First-principles data

- BaAuTeCl [P4/nmm]: r²SCAN+rVV10 magnetic moment per atom 0.0 Bohr magnetons per atom
- SbOI [P21]: an independent-particle absorption spectrum (r²SCAN, shifted to HSE06's gap) optical absorption edge taken at α = 1 μm⁻¹ 2.29 eV, ε_∞ (IPA) 5.28, spread of the absorption onset energy E_onset between polarisations 1.01 eV, optical anisotropy Δn (350 nm) 0.268, 350 nm refractive index 2.32, calculated offset of the absorption edge above E_g 0.01 eV
- KNa2Al3F12 [C2/m]: r²SCAN magnetic moment per atom 0.0 Bohr magnetons per atom
- CdSnSiO5 [C2/c]: a calculation of effective masses (r²SCAN on HSE06's structure, without spin-orbit coupling) lowest hole effective mass in any crystal direction 2.92 m₀, hole effective mass in the heaviest direction 7.20 m₀, splitting between the top two valence bands at the VBM 0.25 eV, minimum interband spacing to the next-higher band over near-edge electron states 3.13 eV, minimum energy spacing between the highest and second-highest valence bands near the band edge 0.01 eV
- TlSr2F2 [I4/mmm]: r²SCAN+rVV10 largest atomic magnetic moment 0.57 Bohr magnetons, saturation magnetization 0.00 T, lowest energy among non-FM spin configurations, referenced to FM -55 meV per magnetic atom
- Hg2(BF4)F [Imm2]: rev-vdW-DF2 density 6.20 g cm⁻³, signed distance to the hull of all other phases (positive above) 7 meV per atom
- YMgPb [I4/mmm]: PBEsol with the coupling to phonons Sommerfeld constant γ 3.10 mJ/(mol K²)
- La2AcTl [P4/mmm]: r²SCAN+rVV10 V/N 34 Å³/atom
- CoAlV2O8 [Cm], non-spin-polarized: r²SCAN enthalpy of formation -2.4 eV per atom
- tetragonal ZrOS [P4/nmm]: HSE06 calculated bandgap 1.6 eV
- MgIn2S4 [P-3m1]: r²SCAN+rVV10, averaged at 300 K average hole effective mass 3.18 m₀
- LaYTe [I4/mmm]: PBE density 6.73 g cm⁻³, signed distance to the hull of all other phases (positive above) 160 meV per atom, cohesive energy (E_coh) 4.51 eV per atom, DOS at the Fermi level 0.90 per eV per atom
- KP8 [P2/c]: r²SCAN+rVV10 maximum Brillouin figure of merit n⁷p²/(ρv) 9534.8 10⁻⁹ m² s/kg, pressure dependence of the mean index of refraction d⟨n⟩/dP 134.42 10⁻³ per GPa, highest photoelastic stress coefficient 155.26 per TPa, largest longitudinal-mode acousto-optic figure of merit 550.1 10⁻¹⁵ s³/kg
- BaNi2P2 [I4/mmm], element: Ni: r²SCAN, with a core hole average Ni 2p3/2 binding energy (core-hole method) 852.84 eV, range of Ni 2p3/2 core-level binding energies across sites 0.00 eV
- Sc2CO [P4/mmm]: phonons alone in PBEsol, at 300 K electron mean free path at 300 K 24.9 nm
- HfZrPdH2 [I4mm]: r²SCAN enthalpy of formation -0.6 eV per atom
- Rb2PdC2 [P-31m]: r²SCAN+rVV10 magnetic moment per atom 0.0 Bohr magnetons per atom
- CaGeO3 [C2/c]: r²SCAN+rVV10 calculated bandgap 3.9 eV
- Mg2Zn2Mo5N9 [R3m]: r²SCAN V/N 10 Å³/atom
- KCl [P63/mmc]: r²SCAN magnetic moment per atom 0.0 Bohr magnetons per atom
- BiNbO4 [I-4m2]: r²SCAN magnetic moment per atom 0.0 Bohr magnetons per atom
- Mg2Cd [I4/mmm]: r²SCAN, for the best-conducting or the mean polarisation lowest plasmon energy for the most conductive or the average polarisation 9.34 eV
- LuNb2AlC2 [P63/mmc]: r²SCAN enthalpy of formation -0.6 eV per atom
- WSi2N4 [R3m]: r²SCAN average electron effective mass 0.51 m₀
- Rb2SnO2 [P21/m]: r²SCAN V/N 26 Å³/atom; vs experimental value: Rb2SnO2 (P212121): volume = 24.10 Å³/atom (diffraction)
- chalcopyrite BeSiN2 [I-42d]: r²SCAN magnetic moment per atom 0.0 Bohr magnetons per atom
- NaBI4 [Cmcm]: r²SCAN+rVV10 magnetic moment per atom 0.0 Bohr magnetons per atom
- CuIn2 [Fm-3m]: PBEsol V/N 20 Å³/atom
- Ba2PbCl6 [Fmm2]: r²SCAN V/N 31 Å³/atom
- Er2NiSn6 [Cmmm]: PBEsol, Reuss's bound at 300 K PBEsol Reuss bulk modulus K_R at 300 K 69.3 GPa
- Ca3Y(BO3)3 [Cm]: r²SCAN V/N 12 Å³/atom
- Cs6Tl4Ca5Br20 [P1]: r²SCAN+rVV10 density 4.16 g cm⁻³, signed distance to the hull of all other phases (positive above) 44 meV per atom, cohesive energy (E_coh) 3.47 eV per atom